Calculated properties

Within DFT (PBE), B1 K1 O4 Si1 in P6_3 is found to have a cell volume per atom of 12.0 Å³/atom.
Within PBE+U, MnVO4 in I41md is found to have a cell volume per atom of 10.5 Å³/atom.
Within r2SCAN meta-GGA, I1 Li1 Mn1 O6 in R-3 is found to have a cell volume per atom of 11.8 Å³/atom.
ferrous pyrophosphate (Fe2P2O7) in P-1 was studied in r2SCAN meta-GGA, where its cell volume per atom equals 11.2 Å³/atom. In the lab, it shows a volume of 11.12 Å³/atom (diffraction).
Hf1 Lu1 O4 Rb1 in P2/c was studied in HSE06 hybrid DFT, where its cell volume per atom equals 18.4 Å³/atom.
Nd1 Pd1 Sn1 in P-62m was studied in DFT (PBE), where its cell volume per atom equals 23.4 Å³/atom.
beta-copper pyrophosphate in C2/m was studied in vdW-DF3-opt2, where its cell volume per atom equals 11.2 Å³/atom. Experimentally, it has a volume of 10.91 Å³/atom (diffraction).
Within r2SCAN meta-GGA, Ni5 P3 Sr1 in Cmcm is found to have a cell volume per atom of 13.4 Å³/atom.
Within r2SCAN meta-GGA, Ag1 Sc1 Te6 Ti2 in P-31m is found to have a cell volume per atom of 27.9 Å³/atom.
Within r²SCAN+U, Cl7 Fr3 Ni2 in Cmmm is found to have a cell volume per atom of 31.2 Å³/atom.
Within HSE06+D3, As2 S1 Se2 in P1 is found to have a cell volume per atom of 24.1 Å³/atom.
Within DFT (PBE), K2SO4 in P63mc is found to have a cell volume per atom of 18.1 Å³/atom. Experimentally, K2SO4 (Pnma) has a volume of 15.52 Å³/atom (296 K, diffraction).
Within r²SCAN+rVV10, Tl2HgSb2Te5 in R3m is found to have a cell volume per atom of 33.9 Å³/atom.
As1 Fe1 Mn2 O6 in R3 was studied in PBE0, where its cell volume per atom equals 10.5 Å³/atom.
F30 Hf5 Mg1 V4 in R-3 was studied in r²SCAN+U, where its cell volume per atom equals 15.8 Å³/atom.
Rb2PbCl4 in I4/mmm was studied in r²SCAN+rVV10, where its cell volume per atom equals 36.6 Å³/atom.
Ca1 Cr1 O2 in P2/c was studied in DFT (PBE), where its cell volume per atom equals 12.9 Å³/atom.
Be1 Li1 N1 in Pnma was studied in r2SCAN meta-GGA, where its cell volume per atom equals 8.7 Å³/atom. When Be1 Li1 N1 (P21/c) is measured, the volume is 8.58 Å³/atom (diffraction).
Within r2SCAN meta-GGA, H6 Li1 Mn2 Re1 in Fm-3m is found to have a cell volume per atom of 8.0 Å³/atom.
Within r2SCAN meta-GGA, magnesium indium sulfide (MgIn2S4) in I-4 is found to have a cell volume per atom of 25.6 Å³/atom. As measured, MgIn2S4 (Fd-3m) has a volume of 21.80 Å³/atom (diffraction).
Within r2SCAN meta-GGA, Al1 Li3 S4 Zn1 in P2_1 is found to have a cell volume per atom of 18.5 Å³/atom.
Ac2 Cu2 O5 in P4/mbm was studied in r2SCAN meta-GGA, where its cell volume per atom equals 13.3 Å³/atom.
Within r2SCAN meta-GGA, Li5 O6 Re1 in C2/m is found to have a cell volume per atom of 8.5 Å³/atom. As measured, it has a volume of 8.70 Å³/atom (diffraction).
Within r2SCAN meta-GGA, Be1 La2 P4 in I-42d is found to have a cell volume per atom of 21.6 Å³/atom.